- Pb3SnCd2S6 [P-3m1]: PBEsol ΔE_f -0.52 eV per atom
- TaAu5 [P4/mmm], under uniaxial strain of -1.5% in the [100] direction: LAK DOS within ~0.2 eV of E_F 0.421 states/eV per atom
- Ge3Se2S [Amm2], +1.6% equibiaxial strain in (001), other strain components zero: r2SCAN-L theoretical bandgap energy 0.00 eV
- NaCl-type zinc(II) sulfide: PBEsol volume per atom 15.8 Å³ per atom; vs measured: ZnS (P63mc): volume = 19.81 Å³/atom (diffraction)
- La2Y4Li5Cu [I4/mmm]: r²SCAN ΔE_f 0.07 eV per atom
- LiNbIrTl [F-43m]: PBEsol K_0 167 GPa
- W2Ru7Co3 [Pm]: SevenNet-0 (machine-learned potential) volume per atom 13.7 Å³ per atom
- TiNBr (titanium nitride bromide) [R-3m], +1.5% equibiaxial strain in (0001), other strain components zero: r2SCAN+D3(BJ) mean nearest-neighbour (NN) spacing 2.240 Å, shortest Br–neighbor distance in the first coordination shell 2.760 Å, distance from bromine to the furthest atom in its first coordination sphere 3.024 Å
- SrGaSiH [P3m1], (10-10) biaxial strain, ε = +1.2%: GW (G₀W₀@HSE06) theoretical direct gap E_g,dir 1.807 eV
- AuSn2Sb3 [Cm]: HSE06 (remark: doubtful: it includes the strain energy of another functional's geometry) ΔE_f 0.01 eV per atom
- Al7P2AsSb4 [R3m], in the Ga7P2AsSb4 lattice: r²SCAN mean nearest-neighbour (NN) spacing 2.488 Å, avg. NN distance at the Al site (4 neighbors) 2.551 Å
- KSrAs [P4/nmm]: LAK ΔE_f -0.88 eV per atom
- Sr2Au2Bi [P4/mbm]: MACE-MPA-0 (machine-learned potential) lowest q = 0 optical phonon frequency ν_opt (minus sign if imaginary) 29.53 cm-1
- Zr2AuAl3 [R-3m]: PBEsol volume per atom 17.4 Å³ per atom
- Ca4Ir2TiPtN4 [Fmmm]: r²SCAN mass density 7.155 g cm⁻³, mean nearest-neighbour (NN) spacing 2.101 Å, a-axis length 7.422 Å, lattice parameter b 7.905 Å, unit cell dimension c 13.35 Å, avg. NN distance at the Ti site (2 neighbors) 1.899 Å
- Al2Se3 [Pna21], at 1.5 GPa: GW (G₀W₀@r2SCAN) theoretical direct gap E_g,dir 1.990 eV; vs measured: Al2Se3 (wurtzite, P63mc) at ambient pressure: band gap = 3.1 eV (298 K)
- CdZn3O4 [R-3m], +2% biaxial strain in the (0001) plane, other dimensions held: PBEsol+D3 theoretical direct gap E_g,dir 0.306 eV; vs measured: CdZn3O4 (alloy, P63mc): band gap = 2.46 eV (film, near-band-edge luminescence)
- CeNi [Cmcm], under uniaxial strain of -0.5% in the [010] direction: MGGAC DOS within ~0.2 eV of E_F 2.003 states/eV per atom, Fermi velocity averaged over the Fermi surface 1.728 10⁵ m/s
- C5H5I3Zr [P2_1/m], pressure: 1.5 GPa: PET-MAD-S 1.6+D3(BJ) (machine-learned potential) volume per atom 16.9 Å³ per atom
- In9Al3O2 [P-3m1]: PET-OMat-S (machine-learned potential) (remark: without LO-TO splitting) ω_max(Γ) 281 cm-1
- ScAlCl6, sheet, +1.5% biaxial strain in its plane: HSE06 E_vac − E_CBM 3.72 eV
- Mg7NiO8 [P4/mmm]: SevenNet-l3i5 (machine-learned potential) (remark: without LO-TO splitting) ω_max(Γ) 538 cm-1
- MgCd7S5Se3 [P3m1]: r²SCAN m_e* 0.15 mₑ
- Sc3BiO [Pm-3m], on the lattice of Sc3InO: LDA DOS within ~0.2 eV of E_F 1.059 states/eV per atom